First-principles data

1. V-Ir-Zn compound V2Ir9Zn [P4/mmm], Ga substituting for Zn, 1 out of 4: r2SCAN meta-GGA N(E) within ~0.4 eV of EF 0.714 states/eV per atom
2. U-Fe-Al compound UFe4Al8 [C2/m]: DFT-LDA N(E) within ~0.4 eV of EF 1.056 states/eV per atom, spin polarization ratio near the Fermi energy 21.84 %, largest on-site spin moment 1.191 μ_B; vs expt.: UFe4Al8 (I4/mmm): ordered moment 1.08 μB (single crystal, for Fe, 4.2 K, single-crystal neutron diffraction)
3. A15 V3Pd [Pm-3n], Co substituting for V, 1 in 24: r2SCAN meta-GGA N(E) within ~0.4 eV of EF 1.241 states/eV per atom
4. six-layer hexagonal barium ruthenium trioxide, H substituting for O (site 1 of 2), 1 out of 18: DFT (PBEsol) N(E) within ~0.4 eV of EF 0.625 states/eV per atom